Q: What does r2SCAN meta-GGA give for Ba3FeBi2O9 (#164) (at a pressure of 6 GPa)?
A: The a is 5.863 Å, the lattice parameter c is 7.206 Å, the ρ_calc is 7.972 g/cm^3, the mean nearest-neighbour (NN) spacing is 2.218 Å, the d_min(Fe–first shell) is 1.983 Å and the longest center-to-vertex distance in the Fe coordination polyhedron is 1.983 Å.

Task: estimate the SevenNet-l3i5 (machine-learned potential) result for ScPd5P (#123).
Answer: shear modulus (VRH average) 50.08 GPa, Young's modulus E in the Hill approximation 134.9 GPa, elastic stiffness coefficient c11 201.7 GPa, elastic stiffness coefficient c12 124.5 GPa, elastic stiffness coefficient c13 111.9 GPa and elastic stiffness coefficient c33 226.1 GPa

Experimentally, PtAl2 (Fm-3m) has a volume of 17.20 Å³/atom (diffraction).
Task: estimate the DFT (PBEsol) result for CaF2-type platinum dialuminide.
Answer: volume 17.1 Å3/atom

Task: estimate the CAM-B3LYP result for RbCaH2F (#123).
Answer: volume 18.2 Å3/atom

Task: estimate the r2SCAN meta-GGA result for Pb2Sn3HgSe6 (#8).
Answer: volume 28.7 Å3/atom

Q: What does r2SCAN+SOC give for ordered Ba1.5Ca0.5SnBi (#69)?
A: The density of states N(E) averaged over approximately E_F ± 0.4 eV is 0.493 states/eV per atom.

Task: estimate the SG4 result for Hf3NbC2N2 (#187).
Answer: E_form -1.19 eV atom⁻¹

Task: estimate the DD-r2SCANH result for Cs2OsZnC6N6 (#225).
Answer: lowest photon energy hν with α ≥ 10 μm⁻¹ 7.170 eV, reflectivity at 589 nm 7.150 %, index of refraction at 589 nm 1.730, 589 nm extinction coefficient 0.000, index of refraction at 193 nm 2.144 and 193 nm extinction coefficient 0.000

Q: What does DFT (PBEsol) give for Fe3Co4Ge (P4/mmm) (at 2 GPa)?
A: The total magnetic moment per atom is 1.77 μ_B/atom.

Q: What does PET-OMat-S (machine-learned potential) give for CdHgVO4 (#8)?
A: The shear modulus (VRH average) is 30.21 GPa, the Young's modulus E in the Hill approximation is 81.83 GPa, the Poisson's ratio (Voigt–Reuss–Hill average) is 0.354, the polycrystalline P-wave velocity is 4.361 km s⁻¹, the transverse acoustic velocity v_T in polycrystalline form is 2.071 km s⁻¹ and the elastic Debye temperature θ_D is 285.0 K.

In the lab, Ta2Co (I4/mcm) shows a = 6.116, c = 4.969 Å (diffraction).
Task: estimate the r2SCAN meta-GGA result for Ta2Co (#140).
Answer: a 6.079 Å, lattice parameter c 4.966 Å, ρ_calc 15.23 g/cm^3, mean nearest-neighbour (NN) spacing 2.559 Å and average distance from Ta to its 15 nearest neighbors 2.970 Å

Q: What does vdW-DF2 give for CsRbLi2HfSe4 (#3)?
A: The volume is 32.8 Å3/atom.

Task: estimate the r2SCAN meta-GGA result for Y2ZnSb (#38).
Answer: electrical resistivity at 300 K 42.5 μΩ cm

Task: estimate the rSCAN result for BaPbSe2 (#123).
Answer: hole effective mass (harmonic mean over directions) 0.212 m₀

Q: What does LDA (VWN) give for Ti3MoCuNi (#139) ((110) biaxial strain, ε = +2%)?
A: The density of states N(E) averaged over approximately E_F ± 0.4 eV is 1.153 states/eV per atom.

Q: What does HSE06 hybrid DFT give for Sc2CuAl3 (#166) (remark: doubtful: it includes the strain energy of another functional's geometry)?
A: The E_form is -0.51 eV atom⁻¹.